How well do first-principles methods describe Na2RuO3 (C2/c)?

### Volume
| source | value | notes |
|---|---|---|
| experiment | 11.30 Å³/atom | diffraction |
| r2SCAN | 11.07 Å³/atom | calculated |